ZrNiGe₂ [Pmn2₁], +1% biaxial strain in the (001) plane by PET-OMAD-S (machine-learned potential) → energy relative to the unstrained cell 2.522 meV/atom, mean in-plane stress, positive in tension 2.530 GPa
Y2WN2O2 [P-6m2], at 2.5 GPa by PBE → volume 14 Å³ per atom
Au2P3 [C2/m], -0.8% uniaxial strain along [010] by PBEsol → lattice constant a 5.856 Å, lattice constant b 14.42 Å, lattice constant c 4.701 Å, density 8.633 g/cm³, mean distance to the nearest neighbour 2.260 Å, shortest distance from Au to its first shell of neighbours 2.337 Å [measured: Au2P3 (C2/m): a = 5.863, b = 14.439, c = 4.674 Å (X-ray diffraction, on the paper's own axes)]
Sn₄Ge₄Te₉S₃ [P1], -1.5% uniaxial strain along [100] by LDA (remark: doubtful: the gap is so narrow that the bands may be inverted) → mean electron mass 0.26 electron masses
LaReSbBi [I4/mmm] by PBE → volume 27 Å³ per atom
ZrPtS2Se2 [C2/m] by PBE (remark: doubtful: it includes the strain energy of another functional's geometry) → energy of formation -0.8 eV per atom
SrMg [Pm-3m], on the lattice of SrCd by PBEsol → mean distance to the nearest neighbour 3.446 Å, mean distance from the Mg site to its 8 nearest neighbours 3.446 Å
ThNi2Ge2 [I4/mmm], +1.5% biaxial strain in the (001) plane by SevenNet-l3i5 (machine-learned potential) → lowest optical phonon at the zone centre (negative if imaginary) -65.64 cm⁻¹